Task: estimate the DFT-PBEsol result for Br substituting for Te (site 1 of 2) in La8PtAs3Te4 (R-3m) (1 in 8).
Answer: near-Fermi-level density of states (DOS, window half-width ≈ 0.4 eV) 0.620 states/eV per atom

Task: estimate the hybrid DFT (HSE06) result for the P_{S} defect (next to 1 Hf and 2 Sn) in a sheet of HfSnS₄ (doped with 12.5% phosphorus).
Answer: calculated largest energy gap near the Fermi level 1.296 eV, calculated ε(lowest unoccupied) − ε(highest occupied) 1.296 eV, total magnetic moment per cell 1 μ_B and highest spin moment of any atom 0.509 μ_B

Task: estimate the optB86b-vdW result for the (001) surface of BaNiSn (P213) (10.3 Å film).
Answer: WF 3.19 eV

Task: estimate the PET-OMat-S (machine-learned potential) result for Ni₂Cu₄SnSb₇ (Pm, #6).
Answer: bulk modulus B 79 GPa

Q: What does hybrid DFT (HSE06) give for BaMg₂Ag₄ (I4/mmm, #139)?
A: The near-Fermi-level density of states (DOS, window half-width ≈ 0.4 eV) is 0.343 states/eV per atom.

Q: What does hybrid DFT (HSE06) give for the neutral Va_{O} defect in ScCu₆O₈ (Fm3̄m, #225) (simulation box of 30 atoms)?
A: The near-Fermi-level density of states (DOS, window half-width ≈ 0.4 eV) is 0.296 states/eV per atom.

Task: estimate the DFT (r2SCAN) result for CuAl₂Se₄ (P4̄2m, #111).
Answer: near-Fermi-level density of states (DOS, window half-width ≈ 0.4 eV) 0.513 states/eV per atom

Task: estimate the hybrid DFT (HSE06) result for the (101) surface of Y4ScS4 (I4/m) (9.1 Å film).
Answer: near-Fermi-level density of states (DOS, window half-width ≈ 0.2 eV) 0.494 states/eV per atom

Q: What does MACE-MPA-0 (machine-learned potential) give for Lu₅Ir₂ (C2/c, #15)?
A: The ΔHf is -0.74 eV atom⁻¹.

Task: estimate the r²SCAN+D3(BJ)-ATM+SOC result for the (010) surface plane of CdHg₂Te₃ (Cc, #9) (d_slab = 13.8 Å) (remark: doubtful: it includes the strain energy of another functional's geometry).
Answer: surface energy σ 0.29 J/m2

Task: estimate the hybrid DFT (HSE06) result for the (010) surface plane of SrAu₂SiSe₄ (I222, #23) (d_slab = 15.4 Å).
Answer: calculated E_gap 2.13 eV

Task: estimate the hybrid DFT (HSE06) result for the N_{O} defect (next to 2 Ru) in RuWO₅ (Pmma, #51) (substitution level 1/20) (remark: doubtful: the average over energy may be far from the value at the Fermi level itself, and can even change the other way).
Answer: near-Fermi-level density of states (DOS, window half-width ≈ 0.4 eV) 0.132 states/eV per atom

Task: estimate the r²SCAN+SOC result for WTiC2 (P31m).
Answer: ΔHf -0.05 eV atom⁻¹

Q: What does DFT-PBEsol give for La₂Pd₄Zn₃In (P4̄m2, #115)?
A: The near-Fermi-level density of states (DOS, window half-width ≈ 0.4 eV) is 0.576 states/eV per atom.

Task: estimate the r²SCAN+D4 result for the (101̄1) surface plane of Sr₄In₂Ga (R3̄m, #166) (d_slab = 9.5 Å).
Answer: near-Fermi-level density of states (DOS, window half-width ≈ 0.2 eV) 1.243 states/eV per atom

Task: estimate the MGGAC result for Zr substituting for Bi (site 2 of 2) in SrBi2O4 (C2/m) (1 in 8) (remark: doubtful: differences from other cells or methods may come from unequal k-meshes, smearings or other settings).
Answer: highest spin moment of any atom 0.371 μ_B

Task: estimate the hybrid DFT (HSE06) result for the Hf_{Y} defect (site 1 of 2) in La₃YO₆ (R3̄, #148) (substitution level 1/4).
Answer: calculated largest energy gap near the Fermi level 5.000 eV and calculated ε(lowest unoccupied) − ε(highest occupied) 0.000 eV

Task: estimate the r²SCAN+D3(BJ)-ATM result for the (010) surface plane of Sr₃Cd₂P₄ (C2/m, #12) (d_slab = 8.6 Å).
Answer: electron affinity χ 2.75 eV

Task: estimate the optPBE-vdW result for the neutral Va_{Ge} defect (site 7 of 7) in Ge₇C (Imm2, #44) (supercell of 32 atoms, under germanium-rich conditions) (remark: doubtful: it includes the strain energy of another functional's geometry).
Answer: energy of formation 0.45 eV

Q: What does DFT (r2SCAN) give for the Pt_{Pd} defect (11-fold site) in ZrPd₆Si₄ (P6̄m2, #187) (substitution level 1/36)?
A: The substitution energy is -0.25 eV.

Q: What does DFT-PBEsol give for the (112̄0) surface plane of KLiS (P6₃/mmc, #194) (d_slab = 6.2 Å)?
A: The electron affinity χ is 2.09 eV.

Q: What does hybrid DFT (HSE06) give for the (101) surface plane of Mn₂FeAl₃ (P4/mmm, #123) (d_slab = 5.4 Å)?
A: The calculated E_gap is 0.00 eV.

Q: What does hybrid DFT (HSE06) give for the neutral Srᵢ defect in Ba₄Sr₅Ir (I4/mmm, #139) (30 atoms per supercell, pure elements as reference) (remark: doubtful: it includes the strain energy of another functional's geometry)?
A: The energy of formation is 1.76 eV.

Q: What does hybrid DFT (HSE06) give for Te substituting for Ga in hexagonal InGaO3 (P63/mmc) (12.5% Te) (remark: doubtful: the k-mesh, or the interpolation on it, may be too coarse)?
A: The calculated largest energy gap near the Fermi level is 2.097 eV, the total magnetic moment per cell is 0.500 μ_B and the highest spin moment of any atom is 0.208 μ_B.
In the lab, undoped InGaO3 (β-Ga2O3 type, C2/m) shows a band gap of 3.3 eV (approximate).

Task: estimate the DFT (r2SCAN) result for the neutral Va_{C} defect (site 2 of 3) in Ge₇Si₂C₃ (Cm, #8) (36 atoms per supercell, pure elements as reference).
Answer: energy of formation 1.03 eV

Task: estimate the r²SCAN+SOC result for a neutral Y vacancy (next to 3 S and 3 Se) in Y8PtSe3S4 (R-3m) (64-atom cell, from the pure elements) (remark: doubtful: it includes the strain energy of another functional's geometry).
Answer: energy of formation 1.35 eV

Task: estimate the DFT (r2SCAN) result for pyrochlore gadolinium titanate.
Answer: highest spin moment of any atom 6.744 μ_B
As measured, it has an ordered moment of 6.7 μB (for Gd, give or take 0.1, the largest, on the ordered three quarters of sites, at 0.03 K, by neutron diffraction, on a powder).

Q: What does DFT (LDA) give for the (110) surface plane of MgNbCo₂ (Fm3̄m, #225) (d_slab = 6.3 Å)?
A: The net magnetization is 0.00 Bohr magnetons per atom.

Q: What does BEEF-vdW give for the (110) surface plane of MgGa₅ (C2/m, #12) (d_slab = 14.7 Å)?
A: The WF is 4.34 eV.

Task: estimate the DFT-PBEsol result for Ca₂Pt₂SiGe₅ (Amm2, #38).
Answer: average volume per atom 19.2 Å³/atom

Task: estimate the TASK result for Sr₃SmRhO₆ (R3̄c, #167).
Answer: highest spin moment of any atom 4.942 μ_B

Q: What does mBEEF give for a neutral P vacancy (site 6 of 6) in InAl3B2P6 (P3m1) (36-atom cell, from the pure elements) (remark: doubtful: it includes the strain energy of another functional's geometry)?
A: The energy of formation is 0.73 eV.